Calculated properties

1. BaAl2Si3O4N4 [Cmc2_1, orthorhombic]: DFT (r2SCAN) n (E ∥ a) 1.822, n_b 1.756, refractive index for polarisation parallel to the c-axis 1.804
2. Ba5Sc6O14 [Cmc2_1, orthorhombic]: DFT (r2SCAN) n (E ∥ a) 1.860, n_b 1.852, refractive index for polarisation parallel to the c-axis 1.846
3. r-BN [R3m]: DFT (r2SCAN) refractive index n_⊥ for polarisation normal to c 2.121, refractive index for polarisation parallel to the c-axis 1.636 [lab value: BN (P63/mmc): refractive index = 1.5333 (single crystal, at 1000 nm, along c, imaging spectroscopic ellipsometry); BN (hexagonal (h-BN), P63/mmc): refractive index = 2.1 (in the basal plane)]
4. trigonal Se [P3_121, trigonal]: r2SCAN and r2SCAN+rVV10 refractive index n_⊥ for polarisation normal to c 2.990, refractive index for polarisation parallel to the c-axis 3.765 [lab value: refractive index = 2.737 (trigonal, class 32, single crystal, at 1150 nm, in the basal plane), refractive index = 3.608 (single crystal, at 1060 nm, along c, 298 K)]